Calculations on B2 Fe5 (space group Cmmm) with DFT-r2SCAN yield a magnetic moment per atom of 1.7 μ_B/atom.
Calculations on B2 Mn2 Si1 (space group Cmmm) with DFT-r2SCAN yield a magnetic moment per atom of 0.0 μ_B/atom.
With r2SCAN+U, we obtain for Mn1 O4 Se1 (space group Cmcm) a magnetic moment per atom of 0.0 μ_B/atom.
With DFT-r2SCAN, we obtain for Al4 C4 Th1 (space group I4/m) a magnetic moment per atom of 0.0 μ_B/atom.
Calculations on Ca1 F6 Sn1 (space group R$\bar{3}$) with r2SCAN+rVV10 yield a magnetic moment per atom of 0.0 μ_B/atom.
Calculations on La1 Mn2 P2 (space group I4/mmm) with DFT-r2SCAN yield a magnetic moment per atom of 0.0 μ_B/atom.
Calculations on MgBeTe2 (space group I-42d) with r2SCAN+U yield a magnetic moment per atom of 0.0 μ_B/atom.
With r2SCAN+U, we obtain for Cr1 Er1 O3 (space group Pnma) (remark: 4f moments left out) a magnetic moment per atom of 0.0 μ_B/atom.
With DFT-r2SCAN, we obtain for Au2ZrAl (space group Pmmn) a magnetic moment per atom of 0.0 μ_B/atom.
With DFT-r2SCAN, we obtain for monoclinic FeGe a magnetic moment per atom of 1.1 μ_B/atom. Experiment gives FeGe (cubic B20, P213) a saturation moment per atom of 0.5 μB.
Calculations on TiMnFe4 (space group P-3m1) with DFT-r2SCAN yield a magnetic moment per atom of 1.9 μ_B/atom.
Calculations on Mn2 O8 V3 (space group C2/m) with r2SCAN+U yield a magnetic moment per atom of 0.0 μ_B/atom.
With r2SCAN+rVV10, we obtain for cubic CsSnCl$_{3}$ a magnetic moment per atom of 0.0 μ_B/atom.
With DFT-HSE06, we obtain for In3AlP4 (space group P-43m) a magnetic moment per atom of 0.0 μ_B/atom.
With DFT-r2SCAN, we obtain for bcc Fe (space group Im-3m) a magnetic moment per atom of 2.6 μ_B/atom. Experiment gives it a saturation moment per atom of 2.22 μB (bulk).
With DFT-r2SCAN, we obtain for Na1 O2 Tl1 (space group R$\bar{3}$m) a magnetic moment per atom of 0.0 μ_B/atom.
With DFT-r2SCAN, we obtain for Al4 Fe1 Th1 (space group Cmcm) a magnetic moment per atom of 0.0 μ_B/atom.
Calculations on Al5 La3 O12 (space group Ia$\bar{3}$d) with DFT-HSE06 yield a magnetic moment per atom of 0.0 μ_B/atom.
Calculations on Co6 La12 Li1 (space group Im$\bar{3}$) with DFT-r2SCAN yield a magnetic moment per atom of 0.0 μ_B/atom.
With DFT-r2SCAN, we obtain for As1 Cr1 Mg1 (space group Amm2) a magnetic moment per atom of 0.0 μ_B/atom.
Calculations on Ag2 Ca1 S2 (space group P$\bar{3}$m1) with DFT-r2SCAN yield a magnetic moment per atom of 0.0 μ_B/atom.
With r2SCAN+rVV10, we obtain for PH4Br (space group P4/nmm) a magnetic moment per atom of 0.0 μ_B/atom.
Calculations on Li2 N5 Ta3 (space group C2/m) with DFT-r2SCAN yield a magnetic moment per atom of 0.0 μ_B/atom.
With r2SCAN+rVV10, we obtain for Cd1 P1 Sb1 (space group C2) a magnetic moment per atom of 0.0 μ_B/atom.